Simulation summary

DFT-PBE run on bcc Fe (space group Im-3m) finished: V/N = 11.5 A^3/atom; vs experiment: volume = 11.64 Å³/atom (10 K, diffraction)
DFT-PBE run on cubic Bi1 Hg1 Li2 (space group F-43m) finished: V/N = 23.2 A^3/atom
GFN1-xTB (tight binding) run on tetragonal ordered In0.5Ga0.5P (space group P-4m2) finished: V/N = 24.1 A^3/atom
DFT-PBE run on YNb3C3 (space group P-6m2), -3% biaxial strain in the (0001) plane finished: V/N = 15.7 A^3/atom
MACE-MPA-0 (machine-learned potential) run on tetragonal Bi1 Nb1 O6 Sr2 (space group P4/mmm) finished: V/N = 15.6 A^3/atom
DFT-PBEsol run on cubic Ni1 Ru1 (space group Pm-3m) finished: V/N = 11.9 A^3/atom
DFT-PBE run on monoclinic Ag2 H2 O1 S1 (space group Pm) finished: V/N = 15.5 A^3/atom
DFT-PBE run on Ni4GeSi (space group Pmmn) finished: V/N = 11.5 A^3/atom